Simulation summary

* W2TaN3 (P-62c, hexagonal), +2.4% isotropic strain within the (0001) plane: MACE-MPA-0 (machine-learned potential) cell volume per atom 10.5 A^3/atom
* TiO2 (titanium(IV) oxide) (Fd-3m, cubic), -1.5% isotropic strain within the (110) plane: GLLB-SC calculated minimum direct energy gap 5.768 eV; vs experiment: unstrained TiO2 (anatase, I41/amd): smallest direct gap = 3.98 eV (experiment quoted from earlier work)
* RuHfPb2O6 (I4mm, tetragonal): SevenNet-0 (machine-learned potential) (remark: without LO-TO splitting) top zone-centre optical mode 731 cm^-1
* AlGa3Sb4 (Cm, monoclinic), Cm ordering, 46% unlike pairs: PET-OMAD-S (machine-learned potential) energy difference ΔE with respect to the Cm arrangement having 42% dissimilar-atom pairs 0.247 meV/atom